{"compound": "PtBa2Se", "space_group": "P4/mmm", "method": "HSE06", "computed minimum vertical band gap [eV]": 1.682}
{"compound": "Mg2CdZnSe4", "space_group": "Amm2", "method": "r2SCAN", "softest optical mode frequency at q = 0 (negative if unstable) [1/cm]": 39.90, "average high-frequency dielectric constant": 5.222, "directionally averaged long-wavelength refractive index": 2.285}
{"compound": "InNiCoMn", "space_group": "F-43m", "method": "r2SCAN", "DOS within ~0.2 eV of EF [states/eV per atom]": 0.327, "average Fermi velocity [10⁵ m/s]": 6.579, "spin polarization near the Fermi level [%]": 17.77, "maximum spin magnetic moment on a single atom [μB]": 3.693}
{"compound": "Al2STe2", "space_group": "Imm2", "method": "PET-OMat-S (machine-learned potential)", "remark": "without LO-TO splitting", "highest optical phonon frequency at Γ [1/cm]": 456}
{"compound": "fcc Ca", "space_group": "Fm-3m", "expt.": "volume = 43.93 Å³/atom (298 K, diffraction)", "method": "r2SCAN", "volume [Å³ per atom]": 43.1}
{"compound": "SnSe", "space_group": "R-3m", "expt.": "SnSe (Fm-3m): volume = 27.27 Å³/atom (diffraction)", "method": "r²SCAN+rVV10", "volume [Å³ per atom]": 28.7}
{"compound": "PbSnZnBeAs4", "space_group": "I-4", "method": "r2SCAN", "volume [Å³ per atom]": 24.3}
{"compound": "ordered Mg0.75Hg0.25O", "space_group": "P4/mmm", "method": "r2SCAN", "formation energy from the elements [eV atom⁻¹]": -2.16}
{"compound": "CaRhN", "space_group": "P42/mmc", "method": "HSE06", "softest optical mode frequency at q = 0 (negative if unstable) [1/cm]": 98.07}
{"compound": "Ga6N2P3As", "space_group": "P3m1", "system": "+1% equibiaxial strain in (0001)", "method": "PBEsol", "volume [Å³ per atom]": 17.7}
{"compound": "SnNbTi2", "space_group": "P4/mmm", "method": "r²SCAN+D3(BJ)-ATM", "DOS within ~0.2 eV of EF [states/eV per atom]": 0.691, "average Fermi velocity [10⁵ m/s]": 3.771}
{"compound": "ordered Ga0.2Al0.8Sb", "space_group": "I-4", "method": "r²SCAN+D3(BJ)", "directionally averaged hole effective mass (harmonic mean) [mₑ]": 0.177}
{"compound": "ordered Ga0.5Al0.5P0.75Sb0.25", "space_group": "R3m", "system": "shear strain of +6.75% between the [0001] and [1-100] directions", "method": "MACE-MPA-0 (machine-learned potential)", "softest optical mode frequency at q = 0 (negative if unstable) [1/cm]": 47.99}
{"compound": "beta-PbO", "system": "-1% equibiaxial strain in (100)", "expt.": "unstrained PbO (orthorhombic, Pbcm): band gap = 2.7 eV (indirect)", "method": "HSE06", "computed energy gap [eV]": 2.93}
{"compound": "ordered CdSe0.8Te0.2", "space_group": "I4/m", "method": "r2SCAN", "volume [Å³ per atom]": 24.0}
{"compound": "ordered Mg0.5Hg0.5Se", "space_group": "Pmn2_1", "method": "PBEsol", "remark": "without LO-TO splitting", "highest optical phonon frequency at Γ [1/cm]": 256}
{"compound": "Cs2Cd2SSe2", "space_group": "C2/m", "method": "optB86b-vdW", "electron effective mass m* [mₑ]": 0.22}
{"compound": "Ag2BeGeS4", "space_group": "I-42m", "system": "using the BeAg2SnS4 cell parameters", "method": "r2SCAN", "remark": "without LO-TO splitting", "highest optical phonon frequency at Γ [1/cm]": 491}
{"compound": "ZrCo2Ge2", "space_group": "I4/mmm", "system": "+1.6% equibiaxial strain in (110)", "method": "r²SCAN+rVV10", "volume [Å³ per atom]": 14.6}
{"compound": "InAl2P2Bi", "space_group": "P3m1", "method": "r2SCAN", "formation energy from the elements [eV atom⁻¹]": -0.25}
{"compound": "W3N", "space_group": "P6322", "method": "r2SCAN", "DOS within ~0.2 eV of EF [states/eV per atom]": 0.481}
{"compound": "Ti2TaRh", "space_group": "P4/mmm", "method": "r2SCAN", "computed energy gap [eV]": 0.00}
{"compound": "ScLuS2Cl2", "space_group": "Pmm2", "method": "optB88-vdW", "volume [Å³ per atom]": 24.0}
{"compound": "ordered AlSb0.2As0.8", "space_group": "Immm", "method": "r2SCAN", "formation energy from the elements [eV atom⁻¹]": -0.20}
{"compound": "BeCs4Sb2", "space_group": "R-3m", "method": "PBEsol", "electron effective mass m* [mₑ]": 0.29}
{"compound": "Al4P3Sb", "space_group": "Amm2", "method": "r2SCAN", "computed energy gap [eV]": 0.72}
{"compound": "Cu4W", "space_group": "I4/mmm", "method": "PBEsol", "volume [Å³ per atom]": 12.3}
{"compound": "fcc YH2", "expt.": "volume = 11.71 Å³/atom (diffraction)", "method": "HSE06", "volume [Å³ per atom]": 11.7}
{"compound": "ScInRb2S4", "space_group": "P-3m1", "method": "r²SCAN-L", "volume [Å³ per atom]": 24.6}
{"compound": "PtMo2S3Se3", "space_group": "P3m1", "method": "r²SCAN+rVV10", "density [g/cc]": 6.716, "average nearest-neighbor distance [Å]": 2.452, "unit-cell parameter a [Å]": 3.418, "cell parameter along the c axis [Å]": 17.60, "average distance from the Mo site to its 6 nearest neighbors [Å]": 2.500}
{"compound": "Ni4PdCr", "space_group": "F-43m", "method": "PBEsol", "remark": "not the ground state", "C44 [GPa]": 99.52, "maximum spin magnetic moment on a single atom [μB]": 2.324, "polycrystalline Poisson's ratio ν (Hill average)": 0.295, "longitudinal wave velocity of the polycrystalline aggregate [km s⁻¹]": 5.707, "transverse sound velocity vt of the polycrystalline aggregate [km s⁻¹]": 3.076, "Debye temperature from elastic wave velocities [K]": 452.4}
{"compound": "In2Mg6O", "space_group": "P4/mmm", "method": "PBEsol", "remark": "without LO-TO splitting", "highest optical phonon frequency at Γ [1/cm]": 347}